## sanmartinite (ZnWO₄), temperature: 300
Boltzmann equation in the hybrid HSE06 results
average κ_L at 300 K (HSE06, BTE): 3.65 W m⁻¹ K⁻¹
smallest principal value of the HSE06 BTE lattice thermal conductivity tensor at 300 K: 1.94 W m⁻¹ K⁻¹
max/min LTC anisotropy at 300 K (DFT-HSE06 + BTE): 2.85
mean ratio of phonon linewidth to phonon frequency at 300 K from the Boltzmann equation with HSE06 force constants: 2.90 %
ratio of coherences' conductivity κ_C to total lattice thermal conductivity at 300 K (Boltzmann equation, HSE06): 10.00 %
expt.: thermal conductivity = 4.76 W/(m K) (along a, 300 K, steady-state longitudinal heat flow)